ThCr2Si2-type LaCo2Si2 was studied in optB88-vdW, where its density of states within about 0.2 eV of the Fermi level equals 0.772 states/eV per atom.
Within GGA-PBEsol, rock salt NaBr (space group Fm-3m) is found to have a shear modulus (Hill average) of 12.31 GPa, a Young's modulus (Hill average) of 31.14 GPa, an elastic constant C11 of 47.28 GPa, an elastic constant C12 of 9.41 GPa and an elastic constant C44 of 9.17 GPa. In experiments on it, the shear modulus is 11.57 GPa (rock salt, 295 K, Hill average of single-crystal constants, ultrasonic pulse), the Young's modulus is 28 GPa (cubic, 293 K, polycrystal average from single-crystal data), the C11 is 39.7 GPa (NaCl type, single crystal, 298 K), the C12 is 9.7 GPa (rock-salt, single crystal, 293 K) and the C44 is 9.7 GPa (rock-salt, single crystal, 293 K).
AlBN2 (space group P-4m2) was studied in GGA-PBEsol, where its lattice constant a equals 2.796 Å, its lattice constant c equals 4.126 Å, its density equals 3.389 g/cm³ and its mean distance to the nearest neighbour equals 1.693 Å.
Within DFT-LDA, Ga3P2As (space group I-4m2) is found to have a calculated smallest direct gap of 1.296 eV.
Au1 In1 Pd2 (space group P-3m1) was studied in PET-MAD-S 1.6 (machine-learned potential), where its elastic constant C44 equals 56.18 GPa, its Poisson's ratio (Hill average) equals 0.372, its longitudinal speed of sound in a polycrystal equals 3.650 km/s, its transverse speed of sound in a polycrystal equals 1.649 km/s and its elastic Debye temperature equals 214.2 K.
Within DFT-LDA, Zr2N2S (space group P-3m1) (+1.5% biaxial strain in the (0001) plane) is found to have a calculated band gap of 0.53 eV. In the lab, Zr2N2S (P63/mmc) shows an optical gap of 2.9 eV (film, nanostructure, 99 nm, ellipsometry).
Al2 Cu1 Ru1 (space group P4/mmm) was studied in WC, where its density of states within about 0.2 eV of the Fermi level equals 0.298 states/eV per atom and its mean Fermi velocity equals 6.620 10⁵ m/s.
K2S (space group Fm-3m) was studied in DFT-LDA, where its volume equals 30.9 Å³/atom. Measurements on it find a volume of 33.65 Å³/atom (diffraction).
Within GGA-PBEsol, Ge1 Mg1 Sc1 (space group P63mc) (on the lattice of ScAuGe) is found to have a density of states within about 0.2 eV of the Fermi level of 0.560 states/eV per atom.
Within PET-OMAD-S (machine-learned potential), Hf2 N3 V1 (space group P-3m1) is found to have a lowest optical phonon at the zone centre (negative if imaginary) of 107.0 cm⁻¹.
Within WC+SOC, LaAuGe (space group P63mc) (+1.5% biaxial strain in the (0001) plane) is found to have a calculated band gap of 0.00 eV.
Within WC, Ag1 Ir1 (space group P4/mmm) is found to have a density of states within about 0.4 eV of the Fermi level of 1.337 states/eV per atom and a largest spin moment on one atom of 0.004 μB.
HfZr2NbN4 (space group P-6m2) was studied in GGA-PBE, where its volume equals 11.7 Å³/atom.
Within PET-MAD-S 1.6+D3(BJ) (machine-learned potential), Cd1 Cl2 (space group R-3m) (+2.4% uniaxial strain along [11-20]) is found to have a volume of 24.9 Å³/atom. Experimentally, unstrained Cd1 Cl2 (R-3m) has a volume of 24.94 Å³/atom (diffraction).
cubic BN (+3.6% uniaxial strain along [001], other dimensions held) was studied in PET-OMat-S (machine-learned potential), where its energy relative to the unstrained cell equals 17.24 meV/atom and its uniaxial stress, positive in tension equals 25.95 GPa.
wurtzite ZnO (-0.5% biaxial strain in the (0001) plane) was studied in PET-OMAD-S (machine-learned potential), where its energy relative to the unstrained cell equals 0.391 meV/atom and its mean in-plane stress, positive in tension equals -1.054 GPa.
Within RPBE, zinc-blende GaP (space group F-43m) (at 0.5 GPa) is found to have an electron effective mass of 0.10 m_e. In experiments on GaP (F-43m), the electron mass is 0.25 m_e (n-type, cyclotron mass, B along [100], pulsed-field cyclotron resonance).
Within PET-OMAD-S (machine-learned potential), hcp Zn (space group P63/mmc) is found to have a volume of 14.2 Å³/atom. Experiment gives it a volume of 15.21 Å³/atom (diffraction).
epsilon-FeSi (space group P213) (at 12 GPa) was studied in GGA-PBEsol (remark: doubtful: the gap is so narrow that the bands may be crossed or inverted), where its calculated smallest direct gap equals 0.150 eV. As measured, FeSi (P213) at ambient pressure has a smallest direct gap of 0.08 eV (single crystal, 4.2 K, infrared reflectivity and THz spectroscopy).
rock salt TaC (-1.6% biaxial strain in the (001) plane) was studied in r²SCAN (remark: without LO-TO splitting), where its highest zone-center phonon equals 596 cm-1.
rock salt LaP (space group Fm-3m) (+1.5% uniaxial strain along [001], other dimensions held) was studied in PBE+D3, where its density of states within about 0.2 eV of the Fermi level equals 0.088 states/eV per atom, its energy relative to the unstrained cell equals 2.863 meV/atom and its uniaxial stress, positive in tension equals 2.337 GPa.
zinc blende BP (space group F-43m) (at 6 GPa) was studied in PET-MAD-S 1.6 (machine-learned potential), where its mean lattice thermal conductivity at 300 K equals 536.1 W/(m K) and its mean lattice thermal conductivity at 300 K with a single isotope of each element equals 596.2 W/(m K). Experimentally, BP (cubic, F-43m) at ambient pressure has a thermal conductivity of 500 W/(m K) (298 K).
shandite-type Ni3Pb2Se2 (space group R-3m) was studied in PET-OMAD-S (machine-learned potential), where its volume equals 18.2 Å³/atom. Experiment gives Ni3Pb2Se2 (R-3m) a volume of 18.59 Å³/atom (diffraction).
wurtzite InN (-1.6% biaxial strain in the (0001) plane) was studied in GGA-PBEsol, where its bulk modulus equals 148 GPa. Experimentally, unstrained InN (wurtzite, P63mc) has a bulk modulus of 126 GPa.